Calculated properties

When Co2Ni2PbGe (space group P3m1) (at 2.5 GPa) is calculated with DFT (PBEsol), the lattice constant a is 4.012 Å, the lattice constant c is 5.489 Å, the density is 11.18 g/cm³, the mean distance to the nearest neighbour is 2.373 Å, the shortest distance from Ge to its first shell of neighbours is 2.264 Å and the longest distance from Ge to its first shell of neighbours is 2.436 Å.

When NbVN₂ (space group P3m1) (+0.5% biaxial strain in the (0001) plane) is calculated with DFT (PBE), the lattice constant a is 2.878 Å, the lattice constant c is 11.07 Å, the density is 7.190 g/cm³, the mean distance to the nearest neighbour is 2.142 Å, the shortest distance from Nb to its first shell of neighbours is 2.194 Å and the longest distance from Nb to its first shell of neighbours is 2.243 Å.

We ran DFT (PBEsol) on MnCoNi₂ (space group Pmmm) (-2.4% uniaxial strain along [100]) and found that its lattice constant a is 2.402 Å, its lattice constant b is 3.552 Å, its lattice constant c is 4.931 Å, its density is 9.128 g/cm³, its mean distance to the nearest neighbour is 2.402 Å and its shortest distance from Ni to its first shell of neighbours is 2.402 Å.

We ran DFT (PBEsol) on In₂Ga₂NAs₃ (space group Pm) (-0.5% biaxial strain in the (100) plane) and found that its lattice constant a is 6.552 Å, its lattice constant b is 3.850 Å, its lattice constant c is 6.865 Å, its density is 5.830 g/cm³, its mean distance to the nearest neighbour is 2.287 Å and its shortest distance from In to its first shell of neighbours is 2.178 Å.

We ran DFT (PBEsol) on Ba₂PbSnO₆ (space group Fm-3m) (at 6 GPa) and found that its lattice constant a is 8.288 Å, its density is 8.128 g/cm³, its mean distance to the nearest neighbour is 2.217 Å and its mean distance from the Pb site to its 6 nearest neighbours is 2.116 Å.

When a two-dimensional (2D) nanosheet of AsGaSe₂Te is calculated with DFT (PBEsol), the lattice constant a is 3.796 Å, the lattice constant b is 6.562 Å, the mean distance to the nearest neighbour is 2.615 Å, the height between the outermost atoms is 6.410 Å, the shortest distance from Ga to its first shell of neighbours is 2.575 Å and the longest distance from Ga to its first shell of neighbours is 2.774 Å.

We ran DFT (PBEsol) on LiMnSeTe (space group Cm) (-3% uniaxial strain along [100]) and found that its lattice constant a is 7.531 Å, its lattice constant b is 3.334 Å, its lattice constant c is 8.168 Å, its density is 4.665 g/cm³, its mean distance to the nearest neighbour is 2.500 Å and its shortest distance from Se to its first shell of neighbours is 2.430 Å.

When La₂AlInGeSi (space group Imm2) (-1.5% uniaxial strain along [100]) is calculated with DFT (PBEsol), the lattice constant a is 4.242 Å, the lattice constant b is 4.424 Å, the lattice constant c is 15.10 Å, the density is 6.099 g/cm³, the mean distance to the nearest neighbour is 2.726 Å and the shortest distance from Al to its first shell of neighbours is 2.424 Å.

When In₂AlAsSb₂ (space group Imm2) (-4.5% biaxial strain in the (001) plane) is calculated with DFT (PBE), the lattice constant a is 4.270 Å, the lattice constant b is 4.308 Å, the lattice constant c is 19.81 Å, the density is 5.240 g/cm³, the mean distance to the nearest neighbour is 2.663 Å and the shortest distance from As to its first shell of neighbours is 2.526 Å.

When Sn₄SiC₃ (space group Pmm2) (at 1 GPa) is calculated with rVV10, the lattice constant a is 3.013 Å, the lattice constant b is 3.539 Å, the lattice constant c is 14.39 Å, the density is 5.833 g/cm³, the mean distance to the nearest neighbour is 2.233 Å and the shortest distance from Sn to its first shell of neighbours is 2.121 Å.

When Ag₃Cu₃Al₂ (space group R-3m) (-3.6% biaxial strain in the (0001) plane) is calculated with DFT (PBEsol), the lattice constant a is 4.148 Å, the lattice constant c is 21.87 Å, the density is 8.684 g/cm³, the mean distance to the nearest neighbour is 2.519 Å, the shortest distance from Cu to its first shell of neighbours is 2.468 Å and the longest distance from Cu to its first shell of neighbours is 3.201 Å.

When B₅N₂P₂As (space group Cm) is calculated with DFT (PBE), the lattice constant a is 15.56 Å, the lattice constant b is 3.012 Å, the lattice constant c is 4.267 Å, the density is 3.778 g/cm³, the mean distance to the nearest neighbour is 1.731 Å and the β of the conventional cell is 105.8 °.

When NaLiFe₂F₆ (space group Amm2) (+1% uniaxial strain along [100]) is calculated with DFT (PBEsol), the lattice constant a is 7.474 Å, the lattice constant b is 2.825 Å, the lattice constant c is 10.14 Å, the density is 3.964 g/cm³, the mean distance to the nearest neighbour is 2.075 Å and the shortest distance from F to its first shell of neighbours is 2.028 Å.

When dimolybdenum trisulfide (space group P2₁/m) (+1.2% biaxial strain in the (100) plane) is calculated with DFT (PBE), the lattice constant a is 6.117 Å, the lattice constant b is 3.245 Å, the lattice constant c is 8.774 Å, the density is 5.644 g/cm³, the mean distance to the nearest neighbour is 2.392 Å and the shortest distance from Mo to its first shell of neighbours is 2.333 Å. In experiments on unstrained Mo2S3 (monoclinic, P21/m), the density is 5.91 g/cm³.

We ran DFT (PBEsol) on sodium hexafluoroindate (space group Fm-3m) (at 10 GPa) and found that its lattice constant a is 8.045 Å, its density is 3.798 g/cm³, its mean distance to the nearest neighbour is 2.172 Å, its shortest distance from In to its first shell of neighbours is 2.001 Å, its longest distance from In to its first shell of neighbours is 2.001 Å and its change in volume is -14.00 %.

We ran PBE+D3(BJ) on chromium(VI) oxide (space group Ama2) (-1.5% uniaxial strain along [001]) and found that its lattice constant a is 5.752 Å, its lattice constant b is 8.542 Å, its lattice constant c is 4.711 Å, its density is 2.870 g/cm³, its mean distance to the nearest neighbour is 1.626 Å and its shortest distance from O to its first shell of neighbours is 1.580 Å. When CrO3 (Ama2) is measured, a = 5.743, b = 8.557, c = 4.789 Å (diffraction, on the paper's own axes). When unstrained CrO3 (orthorhombic, Ama2) is measured, the density is 2.81 g/cm³.